We ran rev-vdW-DF2 on lead selenide (#216) and found that its energy relative to the rocksalt structure is 266.9 meV/atom.
When MoTiP (#31) ((001) plane strained biaxially by +2.4%) is calculated with PBEsol, the lattice constant a is 3.379 Å, the lattice constant b is 6.663 Å, the lattice constant c is 7.689 Å, the density is 6.706 g/cm³, the mean distance to the nearest neighbour is 2.450 Å and the shortest distance from Ti to its first shell of neighbours is 2.412 Å.
We ran SevenNet-l3i5 (machine-learned potential) on ordered Cs$_{0.8}$K$_{0.2}$F (#12) and found that its formation energy is -2.68 eV/atom.
When ZrN (P63/mmc) (-1% uniaxial strain along [1-100]) is calculated with SevenNet-l3i5 (machine-learned potential), the lowest optical phonon at the zone centre (negative if imaginary) is 168.9 cm⁻¹.
When zinc-blende boron phosphide (#216) is calculated with r2SCAN (remark: without LO-TO splitting), the highest zone-center phonon is 818 cm-1. Experiment gives it a highest zone-centre phonon of 794 cm⁻¹ (zinc blende, 300 K, Raman scattering).
We ran RPBE on Zr$_2$SrBaO$_6$ (#25) and found that its volume is 15.2 Å³/atom.
We ran LDA on SiC$_3$ (#25) (under 8 GPa pressure) (remark: doubtful: it relaxed to a cell whose proportions differ from the given one's by over 8%) and found that its theoretical band gap is 0.00 eV.
When a 2D sheet of InBi$_2$Sb$_3$Te$_9$ is calculated with PBEsol, the theoretical smallest direct gap is 0.823 eV.
We ran LDA on Pb$_3$Sb (#6) and found that its lowest optical phonon at the zone centre (negative if imaginary) is 12.53 cm⁻¹.
We ran PET-OMat-S (machine-learned potential) on Hf4CN2 (I-4m2) (-2.25% uniaxial strain along [110], other dimensions held) and found that its energy relative to the unstrained cell is 8.946 meV/atom and its uniaxial stress, positive in tension is -9.677 GPa.
When PbGeF$_8$ (#12) is calculated with PBE+D3(BJ) (remark: doubtful), the lattice constant a is 9.121 Å.
We ran MACE-MPA-0 (machine-learned potential) on CuCd3Zn2O6 (P3m1) and found that its lowest optical phonon at the zone centre (negative if imaginary) is 14.00 cm⁻¹.
We ran PBEsol on VNbTa$_2$O$_{10}$ (#25) and found that its formation energy is -2.61 eV/atom.
When Pb$_3$SnC$_2$Ge$_2$ (#156) is calculated with LDA, the formation energy is 0.90 eV/atom.
We ran PBE on hafnium germanate (#65) and found that its lowest optical phonon at the zone centre (negative if imaginary) is 132.8 cm⁻¹.
When a 2D sheet of ordered W$_{0.5}$Mo$_{0.5}$Te$_2$ is calculated with rSCAN (remark: doubtful: it includes the strain energy of another functional's geometry), the formation energy is -0.17 eV/atom.
When ferroelectric LiTaO3 (R3c) (+1% uniaxial strain along [11-20]) is calculated with CHGNet 0.3.0 (machine-learned potential), the energy relative to the unstrained cell is 0.504 meV/atom and the uniaxial stress, positive in tension is 1.459 GPa.
We ran MACE-MPA-0 (machine-learned potential) on zinc metatitanate (#12) and found that its bulk modulus is 110 GPa.
When GaPd$_3$ (#221) is calculated with SevenNet-l3i5 (machine-learned potential), the volume is 15.2 Å³/atom.
We ran PBE+D3(BJ) on AlCuF$_4$ (#65) (under 2 GPa pressure) and found that its lattice constant a is 6.815 Å, its lattice constant b is 7.191 Å, its lattice constant c is 2.850 Å, its density is 3.959 g/cm³, its mean distance to the nearest neighbour is 1.869 Å and its shortest distance from Cu to its first shell of neighbours is 2.171 Å.
When Mn2Fe3Ni7 (Fmmm) is calculated with r2SCAN, the density of states within about 0.4 eV of the Fermi level is 0.641 states/eV per atom, the spin polarisation near the Fermi level is -51.51 % and the largest spin moment on one atom is 3.368 μB.
When AlB$_2$N$_3$ (#36) is calculated with PBEsol, the volume is 7.2 Å³/atom.
When Pb$_2$ZnMg$_2$ (#13) is calculated with r2SCAN, the density of states within about 0.2 eV of the Fermi level is 0.407 states/eV per atom.
We ran PBEsol on hcp Co (P63/mmc) and found that its volume is 10.3 Å³/atom. Experiment gives it a volume of 11.07 Å³/atom (diffraction).